Formula & Symmetry & Theory & Remark & Highest-frequency Γ mode without LO–TO splitting [cm^-1] & measured \\
\hline
Ta2Mo2O11 & C2/m & r²SCAN & without LO-TO splitting & 1046 & - \\
GaAl3P2S3 & P2_1 & r2SCANh & without LO-TO splitting & 519 & - \\
Cr2Ti3GeO11 & P-1 & r2SCAN+U & without LO-TO splitting & 807 & - \\
Na8Cu4Ti3SnO16 & P-1 & r2SCAN+U & without LO-TO splitting & 655 & - \\
FeTi6TaO16 & C2/m & r2SCAN+U & without LO-TO splitting & 845 & - \\
Hf3ZrO8 & P1 & r²SCAN & without LO-TO splitting & 737 & - \\
La2NiTiO6 & P2_1/m & r2SCAN+U & without LO-TO splitting & 722 & - \\
Rb3NaLuTaO6 & C2 & r2SCANh & without LO-TO splitting & 680 & - \\
CrMoO6 & P2_1/c & r²SCAN & without LO-TO splitting & 1099 & - \\
NaI & P6_3/mmc & r²SCAN & without LO-TO splitting & 137 & NaI (Fm-3m): highest zone-centre phonon 115 cm⁻¹ (film, far-infrared transmission) \\
BaPbHf2S6 & Pmn2_1 & HSEsol & without LO-TO splitting & 433 & - \\
Li2MgAlBTe5 & C222_1 & B3LYP & without LO-TO splitting & 501 & - \\